Computed values

vdW-DF2 predicts that Zr2GaN in R3m has a heat of formation of -1.15 eV atom⁻¹.

HSE06 hybrid DFT gives Na₃Ba₃P₂Sb in P6̄2m (remark: doubtful: it includes the strain energy of another functional's geometry) a heat of formation of -0.91 eV atom⁻¹.

rVV10 gives ZrSn2Se6 in C2/m a ⟨dNN⟩ (Se site, 3-fold coordination) of 2.773 Å.

DFT (PBEsol) gives Au2Ag2Al in I4/mmm a computed bandgap of 0.00 eV.

rev-vdW-DF2 predicts that BN in P6̄m2 (remark: without LO-TO splitting) has a top zone-centre optical mode of 1350 cm^-1. When BN (hexagonal, P63/mmc) is measured, the highest zone-centre phonon is 1370 cm⁻¹ (Lorentz oscillator parameters from literature infrared data).

DFT (PBEsol) gives Ca₂IrAgC in P4/mmm an average volume per atom of 19.6 Å3/atom.

r2SCAN meta-GGA gives Ba3W2N6 in I4/mmm a wavenumber of the lowest-lying optical phonon at the Brillouin zone centre (negative if imaginary) of -100.2 cm^-1.

r2SCAN meta-GGA gives TiCu₇ in Fm3̄m (in the unit cell of TiIr₇) a DOS within ~0.2 eV of EF of 0.781 states/eV per atom and a spin polarization near the Fermi level of 46.87 %.

r2SCAN meta-GGA predicts that CaZn in Pm3̄m (remark: without LO-TO splitting) has a top zone-centre optical mode of 164 cm^-1.

HSE06 hybrid DFT predicts that ZnY₂Sc in P4/mmm has a wavenumber of the lowest-lying optical phonon at the Brillouin zone centre (negative if imaginary) of 101.4 cm^-1.

HSE06 hybrid DFT predicts that ScAl₂Si in I4/mmm has a heat of formation of -0.43 eV atom⁻¹.

DFT (PBEsol) predicts that TiSiC₂ in P4̄m2 (under uniaxial strain of -1% in the [001] direction) (remark: without LO-TO splitting) has a top zone-centre optical mode of 808 cm^-1.

r2SCAN meta-GGA predicts that Lu₂BiSbO₆ in R3 has an average volume per atom of 16.7 Å3/atom.

SevenNet-0 (machine-learned potential) gives TiPd₃Si₈ in Pm3̄m an arithmetic mean of the Voigt and Reuss shear moduli of 2.19 GPa, an E_Hill of 6.52 GPa, an elastic stiffness constant C11 of 110.4 GPa, an elastic stiffness constant C12 of 93.40 GPa, an elastic stiffness constant C44 of 0.44 GPa and a Poisson's ratio νH in the Hill approximation of 0.489.

DFT (PBEsol) gives MgZrRhAl in F4̄3m a computed bandgap of 0.60 eV.

PBEsol+DMFT gives ordered KVBr₂.₅Cl₀.₅ in Amm2 (in the unit cell of Rb₂V₂Br₅Cl) a largest screened d-shell local moment in the paramagnetic phase of 2.966 μB and a largest instantaneous d-shell magnetic moment of 3.048 μB.

rVV10 predicts that In2AlGaS2Se2 in Pm has an average volume per atom of 26.4 Å3/atom.

DFT (PBEsol) gives Lu2CuAu in Fm-3m a DOS within ~0.2 eV of EF of 0.496 states/eV per atom and a mean Fermi velocity ⟨vF⟩ of 5.085 10⁵ m/s.

r2SCAN meta-GGA gives In3B3AlAs7 in R3m a heat of formation of 0.04 eV atom⁻¹.

r2SCAN0 predicts that Sc2InN3 in P-3m1 (at 8 GPa) has an average volume per atom of 11.3 Å3/atom.

r2SCAN meta-GGA gives ordered BaSe₀.₂₅S₀.₅Te₀.₂₅ in Pmmm (under uniaxial strain of +0.5% in the [001] direction) an energy relative to the unstrained structure of 0.142 meV atom⁻¹ and a σ_uniaxial (tensile > 0) of 0.246 GPa.

PET-MAD-S 1.6 (machine-learned potential) predicts that AuCuIn₂O₄ in P6̄m2 has a bulk modulus B0 of 133 GPa.

HSE06 hybrid DFT gives Be2Cd3Se2Te3 in Imm2 (at 2 GPa) a computed Eg^dir of 1.814 eV.

mBEEF gives Co₂HfGe₂ in I4/mmm a DOS within ~0.2 eV of EF of 0.437 states/eV per atom.